Na2MgSn (P63/mmc): calculated and measured properties

Lattice constant a: expt.: 5.049 Å (single crystal, single-crystal X-ray diffraction) | calculated: DFT (PBEsol) 5.02 Å; DFT (PBE) 5.074 Å
Lattice constant c: expt.: 10.095 Å (single crystal, single-crystal X-ray diffraction) | calculated: DFT (PBE) 10.1 Å; DFT (PBEsol) 9.959 Å
Volume: expt.: 27.85 Å³/atom (293 K, diffraction) | calculated: WC 27.65 Å³/atom; MACE-MPA-0 (machine-learned potential) 27.57 Å³/atom; PET-OMat-S (machine-learned potential) 28.08 Å³/atom; PET-OMAD-S (machine-learned potential) 27.24 Å³/atom; r2SCAN+rVV10 27.23 Å³/atom; DFT (PBE) 28.23 Å³/atom; DFT (PBEsol) 27.16 Å³/atom; HSE06+D3 25.47 Å³/atom; MACE-MPA-0+D3(BJ) (machine-learned potential) 26.01 Å³/atom; r2SCAN meta-GGA 27.56 Å³/atom; optB86b-vdW 27.41 Å³/atom; BLYP 29.32 Å³/atom